Computed values

We ran PBEsol on zinc-blende AlP (ε_biax = +2% in the (111) plane) and found that its calculated direct band gap is 2.704 eV. Measurements on unstrained AlP (zincblende, F-43m) find a smallest direct gap of 3.63 eV (at zone centre, extrapolated to 0 K).
We ran PBEsol on O2 Si1 in C222_1 and found that its calculated direct band gap is 5.599 eV. Experimentally, O2 Si1 (P42/mnm) has an optical gap of 8.75 eV (single crystal, 290 K, optical absorption threshold).
We ran BLYP on GaAlN2 in P3m1 and found that its calculated direct band gap is 2.709 eV.
We ran r2SCAN on Pb3 Se7 Zr2 in I4/mmm (in the Pb3Zr2Te7 lattice) and found that its calculated direct band gap is 0.788 eV.